DFT results

Q: What does r2SCAN+U give for NiF4 (Cmce) (without spin polarization)?
A: The formation enthalpy is -1.35 eV atom⁻¹.

Q: What does DFT-PBE give for LaAuSn (P63mc)?
A: The formation enthalpy is -0.87 eV atom⁻¹.

Task: estimate the r2SCAN+U result for Cu2CrF9 (P-3c1).
Answer: formation enthalpy -2.15 eV atom⁻¹

Task: estimate the DFT (r2SCAN) result for OsN2 (Pnnm).
Answer: formation enthalpy 0.45 eV atom⁻¹

Task: estimate the r2SCAN+U result for Rb2CoMnO4 (I-4).
Answer: formation enthalpy -1.61 eV atom⁻¹

Task: estimate the DFT (r2SCAN) result for Y4Fe3C3 (P-43n).
Answer: formation enthalpy -0.23 eV atom⁻¹

Task: estimate the DFT (r2SCAN) result for Ti3CoB2 (Amm2).
Answer: formation enthalpy -0.67 eV atom⁻¹

Task: estimate the DFT (r2SCAN) result for Na6Si2O7 (P1).
Answer: formation enthalpy -2.36 eV atom⁻¹
In experiments on Na6Si2O7 (phase not stated), the formation enthalpy is -3632 kJ/mol (298 K).

Task: estimate the hybrid DFT (HSE06) result for K2TeO3 (P31m).
Answer: formation enthalpy -1.41 eV atom⁻¹

Q: What does r2SCAN+U give for Li2MnSiO4 (Cmc21)?
A: The formation enthalpy is -2.61 eV atom⁻¹.

Task: estimate the DFT (r2SCAN) result for MnFeCrS4 (Imma).
Answer: formation enthalpy -0.92 eV atom⁻¹

Q: What does DFT (r2SCAN) give for LaSBr (P21/c)?
A: The formation enthalpy is -2.45 eV atom⁻¹.

Task: estimate the DFT-PBE result for LaPtSb (P63mc).
Answer: formation enthalpy -1.08 eV atom⁻¹

Q: What does r2SCAN+rVV10 give for KHSO4 (P21/c)?
A: The formation enthalpy is -1.70 eV atom⁻¹.
Experimentally, KHSO4 (Pbca) has a formation enthalpy of -1160.6 kJ/mol (298.15 K).

Task: estimate the DFT (r2SCAN) result for LiSr2AlSi2 (Pnma).
Answer: formation enthalpy -0.43 eV atom⁻¹

Task: estimate the DFT (r2SCAN) result for PbHgF4 (I41/amd).
Answer: formation enthalpy -2.09 eV atom⁻¹

Task: estimate the r2SCANh result for HgZnS2 (R3m).
Answer: formation enthalpy -0.60 eV atom⁻¹

Q: What does r2SCAN+rVV10 give for LiAgCu2O4 (C2/m)?
A: The formation enthalpy is -0.90 eV atom⁻¹.

Task: estimate the r2SCAN+U result for Fe2VO5 (Cc).
Answer: formation enthalpy -1.97 eV atom⁻¹

Task: estimate the r2SCAN+rVV10 result for KMg4As2P (R-3m).
Answer: formation enthalpy -0.78 eV atom⁻¹

Q: What does r2SCAN+rVV10 give for KAuI2 (I-42m)?
A: The formation enthalpy is -0.84 eV atom⁻¹.

Q: What does r2SCAN+U give for Rb2MnPdF6 (Fm-3m)?
A: The formation enthalpy is -2.61 eV atom⁻¹.

Q: What does r2SCAN+rVV10 give for Tb3TiBi5 (Imm2)?
A: The formation enthalpy is -0.58 eV atom⁻¹.

Q: What does r2SCAN+U give for LiCoCrO3(PO4) (P1)?
A: The formation enthalpy is -2.00 eV atom⁻¹.

Task: estimate the r2SCAN+rVV10 result for Ti2Te2Se (R-3m).
Answer: formation enthalpy -0.96 eV atom⁻¹

Q: What does DFT (r2SCAN) give for PtPb2 (Pnnm)?
A: The formation enthalpy is -0.22 eV atom⁻¹.

Task: estimate the DFT (r2SCAN) result for Eu2InC (Cmcm).
Answer: formation enthalpy -0.10 eV atom⁻¹

Task: estimate the DFT (r2SCAN) result for ZrOsSi (P-62m).
Answer: formation enthalpy -0.90 eV atom⁻¹

Task: estimate the DFT-PBE result for NiAs-type CrSb (P63/mmc).
Answer: formation enthalpy 0.06 eV atom⁻¹
In experiments on it, the formation enthalpy is -6 kJ/mol, or -0.031 eV per atom (give or take 0.028, at 298 K, by direct synthesis calorimetry).

Task: estimate the DFT-PBE result for TaNi2 (I4/mmm).
Answer: formation enthalpy -0.34 eV atom⁻¹

Task: estimate the r2SCAN+rVV10 result for half-Heusler YPtSb.
Answer: formation enthalpy -1.34 eV atom⁻¹

Q: What does DFT (r2SCAN) give for YPaPt2 (Fm-3m)?
A: The formation enthalpy is -0.96 eV atom⁻¹.